When Sc3Tc [P6_3/mmc] is calculated with r2SCAN, the theoretical energy band gap is 0.0 eV.
We ran HSE06 on Mo7ReS16 [Amm2] and found that its theoretical energy band gap is 0.5 eV.
We ran DD-RSH-CAM with spin-orbit coupling on BaGa2As2 [P2_1/c] and found that its theoretical energy band gap is 1.7 eV.
We ran HSE06 on Sr3Fe2O5 [Immm] and found that its theoretical energy band gap is 2.1 eV.
We ran r2SCAN on Y2Zr2N3 [R-3m] and found that its theoretical energy band gap is 0.0 eV.
When Sc3RhO6 [R-3] is calculated with DD-r²SCANH with spin-orbit coupling, the theoretical energy band gap is 4.4 eV.
When bismuth platinate pyrochlore is calculated with G0W0 with spin-orbit coupling, the theoretical energy band gap is 1.7 eV.
When ZnInAlS4 [I-4] is calculated with evGW0, the theoretical energy band gap is 4.0 eV.
When GaSb24As7S48 [Cm] is calculated with r²SCAN+rVV10, the theoretical energy band gap is 1.6 eV.
We ran GW (G₀W₀@HSE06) on AgIn3As2Te2 [P-4m2] (start: HSE06) and found that its theoretical energy band gap is 0.5 eV.
We ran HSE06 on Cd2Ga2S5 [R3m] and found that its theoretical energy band gap is 0.0 eV.
We ran an optimally tuned hybrid with spin-orbit coupling on lutetium tantalate [P2/c] and found that its theoretical energy band gap is 6.8 eV.
When CuMgInTe3 [C222_1] is calculated with HSE06, the theoretical energy band gap is 1.5 eV.
We ran an optimally tuned hybrid with spin-orbit coupling on vacancy-ordered double perovskite cesium hexabromostannate and found that its theoretical energy band gap is 3.9 eV.
When YNi2Si [Pnma] is calculated with PBEsol, the theoretical energy band gap is 0.0 eV.
We ran revTPSS on MAX-phase Mo2GaC and found that its theoretical energy band gap is 0.0 eV. When it is measured, the band gap is 0 eV (a metal, no gap).
When Te3SeO8 [P-1] is calculated with HSE06, the theoretical energy band gap is 4.0 eV.
We ran DD-RSH-CAM with spin-orbit coupling on Bi2GeO5 [Cmc2_1] and found that its theoretical energy band gap is 4.4 eV. Experiment gives Bi2GeO5 (orthorhombic, Cmc21) an optical gap of 3.35 eV (powder, nanostructure, from absorption edge near 370 nm, nanosheet microflowers, UV-vis diffuse reflectance).
We ran r2SCAN on La3LuSe6 [Pnnm] and found that its theoretical energy band gap is 0.8 eV. Experimentally, it has a band gap of 1.26 eV (powder, diffuse reflectance).
We ran DD-r²SCANH with spin-orbit coupling on ordered Mg0.5Cd0.5Se [I-42d] and found that its theoretical energy band gap is 3.1 eV.
We ran vdW-DF3-opt2 on BiOS [I4/mmm] and found that its theoretical energy band gap is 0.3 eV.
When BaCd2Cl6 [P-31m] is calculated with HSE06, the theoretical energy band gap is 5.4 eV.
We ran DD-r²SCANH with spin-orbit coupling on CdAlAsSe [R3m] and found that its theoretical energy band gap is 2.2 eV.
When ThCr2Si2-type BaCu2S2 is calculated with HSE06, the theoretical energy band gap is 1.4 eV. When BaCu2S2 (phase not stated) is measured, the band gap is 2.3 eV.
We ran r2SCAN on barium pyroarsenate [P-1] and found that its theoretical energy band gap is 4.4 eV.
We ran HSE06 on YIn(BO3)2 [R-3] and found that its theoretical energy band gap is 5.8 eV.
We ran DD-RSH-CAM with spin-orbit coupling on K6ZnS4 [P6_3mc] and found that its theoretical energy band gap is 4.2 eV.
We ran HSE06+D3 on ordered GeTe0.5Se0.5 [R3m] and found that its theoretical energy band gap is 0.7 eV.
When CuAu2AsO4 [P1] is calculated with HSE06, the theoretical energy band gap is 1.1 eV.
When orthorhombic LaScO3 [Pnma] is calculated with HSE06, the theoretical energy band gap is 5.8 eV. In the lab, it shows a band gap of 6.0 eV (onset of optical conductivity).
We ran G₀W₀@HSE06 with spin-orbit coupling on Bi2Ge2S5 [P-3m1] (start: HSE06) and found that its theoretical energy band gap is 0.8 eV.
When CuGa3As2Te2 [C2] is calculated with HSE06, the theoretical energy band gap is 1.0 eV.